AM05 predicts that beta-copper(I) bromide [P63mc] has a lowest q = 0 optical phonon frequency ν_opt (minus sign if imaginary) of 34.28 cm^-1. DFT-PBEsol gives Ag2GeO3 [Cmc21] a volume of 14.0 Å^3/atom. DFT (LDA) gives orthorhombic Si3GeSn2 [Imm2] (+2% biaxial (001) strain at constant perpendicular cell length) a strain energy per atom of 9.491 meV/atom and a half-trace of the in-plane stress tensor (compression negative) of 3.038 GPa. optB88-vdW gives rock-salt TaC [Fm-3m] a volume of 11.1 Å^3/atom. Experiment gives it a volume of 11.04 Å³/atom (diffraction). PBE+D3(BJ) gives monoclinic Sn3S2Se4 [C2/m] a minimum distance from Sn to its nearest neighbors of 2.598 angstrom and a longest Sn bond length in the first coordination shell of 2.725 angstrom. DFT-PBEsol gives Ba2AlSbO6 [P4/mmm] (remark: doubtful) a hole effective mass (harmonic mean over directions) of 1.360 m_0. MACE-MPA-0 (machine-learned potential) gives hexagonal Ru6PtNi [P-6m2] a formation enthalpy of 0.07 eV/atom. SevenNet-0 (machine-learned potential) predicts that tetragonal SrCaCo2O4 [I4/mmm] has a second-order elastic constant C44 of 33.61 GPa, a VRH Poisson's ratio of 0.314, a v_L (polycrystal) of 5.429 km s⁻¹, a polycrystalline transverse sound velocity of 2.825 km s⁻¹ and a Debye temperature from elastic constants of 399.2 K. MS2 predicts that OsCoNiSi6 [Imm2] has an average DOS within approximately ±0.2 eV of the Fermi level of 0.330 states/eV per atom. DFT-PBE predicts that SiO2 [P6422] has a lowest q = 0 optical phonon frequency ν_opt (minus sign if imaginary) of -57.26 cm^-1. DFT-r2SCAN predicts that tetragonal WIrO6 [P4/mmm] (-1.2% uniaxial strain parallel to [001]) has a volume of 13.4 Å^3/atom. DFT-r2SCAN predicts that rhombohedral TaNbP2 [R-3m] has a volume of 16.2 Å^3/atom. DFT-r2SCAN predicts that a sheet of Sb2SeTe2 (remark: doubtful) has an ionization energy of 5.02 eV. DFT-PBEsol predicts that LaBi2FeO6 [R3] (at 15 GPa) has a magnetization M of 0.50 Bohr magnetons per atom. DFT-PBEsol predicts that hexagonal nickel monoboride [P63/mmc] (+3% biaxial (0001) strain at constant perpendicular cell length) has a mean distance to the closest neighbouring atom of 1.944 angstrom, a minimum distance from Ni to its nearest neighbors of 2.166 angstrom and a longest Ni bond length in the first coordination shell of 2.166 angstrom. MS2 gives cubic AgCu2Pt [F-43m] (under an applied pressure of 6 GPa) a volume of 13.4 Å^3/atom. HSE06@PBE gives orthorhombic lead zirconate [Amm2] a computed E_gap of 3.71 eV. PBE+D3(BJ) gives hexagonal lithium [P63/mmc] a theoretical density of 0.629 g/cm³, an a of 2.960 angstrom, a lattice parameter c of 4.827 angstrom and a ⟨d⟩ from the Li site to its 12 NNs of 2.959 angstrom. When Li (P63/mmc) is measured, the density is 0.544 g/cm³ (hcp, 78 K, X-ray diffraction) and a = 3.111 Å (hexagonal). HSE06@PBE predicts that ZnSnO3 [R32] has a computed E_gap of 2.74 eV. Experiment gives ZnSnO3 (phase not stated) a band gap of 3.5 eV (1e+20 carriers per cm³). DFT-PBE gives 2H-CuGaO2 [P63/mmc] (-1.5% biaxial strain in the (0001) plane) an a of 2.976 angstrom, a lattice parameter c of 11.64 angstrom, a theoretical density of 6.147 g/cm³, a mean distance to the closest neighbouring atom of 1.908 angstrom, a minimum distance from O to its nearest neighbors of 1.875 angstrom and a longest O bond length in the first coordination shell of 2.006 angstrom. Experiment gives unstrained CuGaO2 (R-3m) a density of 6.034 g/cm³ (X-ray). DFT-PBE predicts that ReFePtNi [Pmmm] (on the lattice of MnFePtNi) has a mean distance to the closest neighbouring atom of 2.630 angstrom and a ⟨d⟩ from the Re site to its 12 NNs of 2.648 angstrom. DFT-PBEsol predicts that rhombohedral PdPt [R-3m] has an average DOS within approximately ±0.2 eV of the Fermi level of 1.761 states/eV per atom and a Fermi velocity averaged over the Fermi surface of 3.623 10⁵ m/s. DFT-r2SCAN gives tetragonal TaZr2NbO8 [P-4m2] (under an applied pressure of 7.5 GPa) (remark: doubtful) an average DOS within approximately ±0.4 eV of the Fermi level of 0.519 states/eV per atom. DFT-PBEsol gives cubic lithium lead iodide [Pm-3m] a conduction-band effective mass of 0.17 m_0.